1. Li2MgPb (Fm-3m, #225): PET-MAD-S 1.6 (machine-learned potential) atomic volume 19.3 Å³ per atom; vs measured: volume 19.49 Å³/atom (diffraction)
2. Na2PtO2 (Immm, #71): PET-OMAD-S (machine-learned potential) atomic volume 13.6 Å³ per atom; vs measured: volume 13.71 Å³/atom (diffraction)
3. WNbAl6 (C2/m), at 8 GPa: CHGNet 0.3.0 (machine-learned potential) atomic volume 14.6 Å³ per atom
4. alpha-CsSnI3 (Pm-3m, #221), uniaxial [111] strain of +2.4%: DFT-PBEsol atomic volume 47.0 Å³ per atom; vs measured: unstrained CsSnI3 (Pnma): volume 43.59 Å³/atom (300 K, diffraction)